At the PET-OMat-S (machine-learned potential) level, monoclinic Sn4S5Se3 (space group Cm) (-3.6% uniaxial strain along [010]) shows a volume per atom of 25.1 Å³ per atom.
At the PET-OMat-S (machine-learned potential) level, monoclinic CoPdSi2 (space group P2_1) shows a Hill-averaged shear modulus GH of 52.94 GPa, an aggregate Young's modulus Y (VRH) of 144.8 GPa, a Poisson's ratio (Voigt–Reuss–Hill average) of 0.367, a polycrystalline longitudinal sound velocity of 5.880 km/s, a transverse sound velocity vt of the polycrystalline aggregate of 2.692 km/s and a θD^el of 388.2 K.
According to r²SCAN+rVV10, trigonal PtSeTe (space group P3m1) has a volume per atom of 22.7 Å³ per atom.
According to GGA-PBEsol, tetragonal tin dioxide (space group P4_2/nmc) has a direction-averaged hole mass mh (harmonic mean) of 1.048 m0.
Experiment gives MgSe (F-43m) a band gap of 4.05 eV (zinc blende, 300 K). According to GW (G0W0@PBE), zinc-blende magnesium selenide (space group F-43m) has a calculated minimum direct energy gap of 4.138 eV.
At the GGA-PBEsol level, hexagonal MnRhGe (space group P-62m) (-2% uniaxial strain along [1-100]) shows a mean lateral strain ε_lat of 0.826 %.
According to SevenNet-l3i5 (machine-learned potential), rock-salt hafnium nitride (space group Fm-3m) (remark: without LO-TO splitting) has a maximum zone-center phonon frequency (no LO-TO splitting) of 439 1/cm.
At the GGA-PBEsol level, tetragonal BaMg2Pb2 (space group P4/nmm) (-0.75% biaxial strain in the (001) plane) shows a (001) out-of-plane strain of 0.561 %.
At the r²SCANh level, trigonal Sc3Al2InN6 (space group P31m) shows a calculated Eg of 3.30 eV.
According to revTPSS, tetragonal LiBr2F (space group P4/mmm) has a calculated Eg of 0.33 eV.
At the GGA-PBE level, multilayer Ti3C2 MXene shows a heat of formation of -0.76 eV per atom.
According to PBE+D3(BJ)-ATM, zinc-blende aluminum nitride (+2% biaxial strain in the (111) plane) has an energy relative to the unstrained structure of 12.36 meV/atom and a mean in-plane normal stress in the tension-positive convention of 9.134 GPa.
According to LDA, tetragonal GeInSbTe4 (space group I-4m2) has a heat of formation of -0.04 eV per atom.
At the PET-OMat-S (machine-learned potential) level, rhombohedral Zn2AsI (space group R3m) (+2% biaxial strain in the (0001) plane) shows a volume per atom of 30.7 Å³ per atom.
According to r²SCAN+rVV10+SOC, trigonal Sc3InGa2N6 (space group P3m1) has a volume per atom of 10.8 Å³ per atom.
In the lab, NbN (Fm-3m) shows a volume of 10.47 Å³/atom (diffraction). At the SevenNet-0 (machine-learned potential) level, NbN (space group P63mc) shows a volume per atom of 13.4 Å³ per atom.
At the GGA-PBEsol level, Ti2N2S (space group Cmc21) (at 2 GPa) shows a unit-cell edge length a of 11.09 Å, a b of 5.790 Å, a unit-cell parameter c of 5.217 Å, a crystal density of 3.090 g cm⁻³, a mean nearest-neighbour distance of 1.960 Å and a smallest first-neighbour distance of nitrogen of 1.881 Å.
According to PET-OMat-S (machine-learned potential), GeHf3O8 (space group C2) (+1.12% shear strain between [001] and [010]) has an energy relative to the unstrained structure of 0.188 meV/atom and a shear stress of 0.221 GPa.
According to GGA-PBE, RbScCuN2 (space group P-4m2) (+1.8% shear strain between [100] and [001]) has a mean nearest-neighbour distance of 2.295 Å, a smallest first-neighbour distance of scandium of 2.105 Å and a longest Sc bond length in the first coordination shell of 2.105 Å.
At the PBE+U level, KNa4CoO4 (space group Pmn21) shows a magnetization M of 0.00 μ_B/atom.
At the MACE-MPA-0 (machine-learned potential) level, tetragonal La2MnCoPb2 (space group P-4m2) shows a volume per atom of 26.7 Å³ per atom.
At the LDA level, a 2D form of antimony telluride (-1.6% uniaxial strain along a shortest lattice vector) (remark: without LO-TO splitting) shows a maximum zone-center phonon frequency (no LO-TO splitting) of 186 1/cm.
At the LDA level, tetragonal K6O2BrI (space group P4/mmm) shows a calculated Eg of 0.77 eV.
According to PET-OMAD-S (machine-learned potential), rhombohedral Cd2SeTe (space group R3m) has a Hill-averaged shear modulus GH of 13.72 GPa, an aggregate Young's modulus Y (VRH) of 37.33 GPa and a total energy with respect to the P-4m2 structure of 4.25 meV/atom.
According to GGA-PBEsol, InAlPAs (space group Pmm2) (+3% shear strain between [100] and [001]) has a mean nearest-neighbour distance of 2.445 Å, a smallest first-neighbour distance of arsenic of 2.460 Å and a longest As bond length in the first coordination shell of 2.614 Å.
At the rev-vdW-DF2 level, hexagonal AlB3N2P2 (space group P-6m2) (on the lattice of GaB3N2P2) shows a mean nearest-neighbour distance of 1.779 Å and an average distance from the Al site to its 3 nearest neighbors of 1.779 Å.
At the r²SCAN level, tetragonal YLuGa2O6 (space group I-42m) (at 10 GPa) shows a calculated minimum direct energy gap of 4.146 eV.
At the RPBE level, AlInN2 (space group P3m1) shows a heat of formation of -0.36 eV per atom.
At the BLYP level, a sheet of Si3H (+1% biaxial strain in its plane) shows an energy relative to the unstrained structure of 1.782 meV/atom and a mean normal membrane stress (tension positive) of 1.910 N/m.
Experiment gives CsCu2Br3 (Cmcm) an optical gap of 3.89 eV (powder, photoluminescence excitation peak at room temperature). At the HSE level, orthorhombic CsCu2Br3 (space group Cmcm) shows a calculated Eg of 3.15 eV.
At the GGA-PBEsol level, tetragonal TaVO5 (space group I4mm) (remark: doubtful: the gap is so narrow that the bands may be crossed or inverted) shows a calculated Eg of 0.13 eV.
At the GGA-PBE level, orthorhombic WMoS6 (space group Pmma) shows a heat of formation of -0.09 eV per atom.